C4H6Cl2N2OV (P-1)
functional: r2SCAN+rVV10
volume: 12.6 Å³ per atom
experiment: volume = 13.76 Å³/atom (120 K, diffraction)

SrYCuSe3 (strontium yttrium copper selenide) (P2_1/m)
functional: r2SCAN+rVV10
volume: 25.0 Å³ per atom

Zr2Co3Ge2 (zirconium cobalt germanide) (R3m)
functional: r²SCAN
volume: 14.9 Å³ per atom

Mn-Pd-Au compound Mn2Pd3Au4 (C2/m)
functional: r²SCAN
volume: 16.0 Å³ per atom